Calculations on the (10-10) surface of wurtzite CdSe (space group P63mc) (11.2 Å film) with DFT-PBEsol yield an ionization energy of 5.69 eV. When CdSe (P63mc) is measured, the ionisation energy is 6.62 eV (photoemission).
Calculations on Hf2ZrSnO8 (space group I-42m) with DFT-PBE (remark: doubtful: the cell and its end members may not have kept one structure) yield an energy of mixing from Hf3ZrO8 and ZrSn3O8 in the I-42m structure of -5.591 meV/atom.